First-principles data

1. Mn2CoNi3 (space group Cmmm): PBEsol+SOC DOS within ~0.2 eV of E_F 1.204 states/eV per atom, largest on-site spin moment 2.730 μB, maximum absolute m_orb over all atomic sites 0.049 μB
2. CrSn3 (space group I4/mmm): HSE DOS within ~0.2 eV of E_F 0.408 states/eV per atom, spin polarization around the Fermi energy -2.39 %, largest on-site spin moment 4.448 μB
3. Hf8Ni (space group I4/mmm), fixed Ta8Ni cell: SOGGA DOS within ~0.2 eV of E_F 1.247 states/eV per atom
4. Al4MnCu (space group P4/mmm): DFT-LDA DOS within ~0.2 eV of E_F 0.272 states/eV per atom
5. Na2CoS2 (space group Ibam): DFT-LDA DOS within ~0.2 eV of E_F 0.732 states/eV per atom, spin polarization around the Fermi energy -82.80 %, largest on-site spin moment 2.133 μB
6. Ag3Al5 (space group Cm), +2% biaxial strain in the (001) plane: r²SCAN DOS within ~0.2 eV of E_F 0.270 states/eV per atom, energy difference ΔE with respect to the unstrained lattice 6.519 meV/atom, mean biaxial stress (tension positive) 2.821 GPa
7. Pd2Ni2GeTa (space group P4mm): rSCAN DOS within ~0.2 eV of E_F 0.376 states/eV per atom
8. TaPt6Sn (space group P4/mmm): LAK DOS within ~0.2 eV of E_F 0.458 states/eV per atom
9. MnCoGe (space group P6_3/mmc), under uniaxial strain of -1.5% in the [11-20] direction: SOGGA DOS within ~0.2 eV of E_F 0.799 states/eV per atom, spin polarization around the Fermi energy -11.75 %, largest on-site spin moment 2.474 μB [experiment: MnCoGe (hexagonal Ni2In-type, P63/mmc): ordered moment 2.4 μB (for Mn, NMR)]
10. AgCu2AlTe4 (space group I-42m): vdW-DF-cx DOS within ~0.2 eV of E_F 0.645 states/eV per atom
11. In3Sn4 (space group C2/m): HSE DOS within ~0.2 eV of E_F 0.421 states/eV per atom
12. In2AlP3 (space group C2/m), +0.75% equibiaxial strain in (001): GGA-PBEsol DOS within ~0.2 eV of E_F 0.317 states/eV per atom, energy difference ΔE with respect to the unstrained lattice 0.867 meV/atom, mean biaxial stress (tension positive) 0.858 GPa